Crystal, Symmetry, Theory, Mean atomic volume [Å^3/atom], lab value
intermetallic HoCo3Cu2, P6/mmm, DFT-r2SCAN, 13.9, -
C7H10N2O5, P21, r2SCAN+rVV10, 8.1, "volume 8.48 Å³/atom (110 K, diffraction)"
CaYAuZn, F-43m, DFT-r2SCAN, 23.0, -
C13H15NO2, P-1, r2SCAN+rVV10, 8.5, -
Ag3ZrBr8, R-3m, r2SCAN+rVV10, 28.4, -
CrGdNO, Pca21, DFT-r2SCAN, 13.4, -
C6H6ClN3, P21/c, r2SCAN+rVV10, 10.5, "volume 11.21 Å³/atom (298 K, diffraction)"
rubidium palladium scandium chloride RbPdScCl6, P312, r2SCAN+rVV10, 29.2, -
intermetallic Ba2Zn3Bi4, Cmce, r2SCAN+rVV10, 28.8, -
sodium antimonite, C2/c, DFT-r2SCAN, 15.5, -
Ca3In2Sb4, Pnnm, r2SCAN+rVV10, 30.6, -
intermetallic Ca2Au5Sn, I4mm, DFT-r2SCAN, 22.6, -
O6SbScSr2, C2/m, DFT-r2SCAN, 13.0, -
NpTe, Pm-3m, r2SCAN+rVV10, 28.0, -
AuLa4PS2, P2/m, r2SCAN+rVV10, 26.9, -
yttrium nickel arsenide YNiAs, P-6m2, DFT-r2SCAN, 18.2, -
silver astatide, F-43m, r2SCAN+rVV10, 37.5, -
LiThNS, P4/nmm, DFT-r2SCAN, 17.6, -
Cu12Mo3O36S5, Pm, DFT-r2SCAN, 12.0, -
C12H13N3O, P-1, r2SCAN+rVV10, 8.9, -
defect stannite cadmium indium telluride, -, r2SCAN+rVV10, 35.1, CdIn2Te4 (I-4): volume 34.10 Å³/atom (diffraction)
europium gadolinium gold telluride EuGdAuTe3, P21/m, r2SCAN+rVV10, 30.3, -
intermetallic BaPtSn4, Cmcm, DFT-r2SCAN, 26.8, -
NPS2Sc4, P2/m, DFT-r2SCAN, 16.4, -
CoGe2IrLi2Ti2, P-4m2, DFT-r2SCAN, 13.0, -
Sr2SnO(PO4)2, C2/c, DFT-r2SCAN, 12.7, -
ScZrTe2, P4mm, r2SCAN+rVV10, 25.9, -
magnesium gold antimonide MgAu2Sb, P4/mmm, DFT-r2SCAN, 20.0, -
Ca6Al7, R-3m, DFT-r2SCAN, 24.4, -
rubidium thallium iron bromide RbTlFeBr4, P21, r2SCAN+U+rVV10, 33.5, -
intermetallic MgTi5Co6, Immm, DFT-r2SCAN, 13.3, -
β1-InMg3, -, DFT-r2SCAN, 22.2, -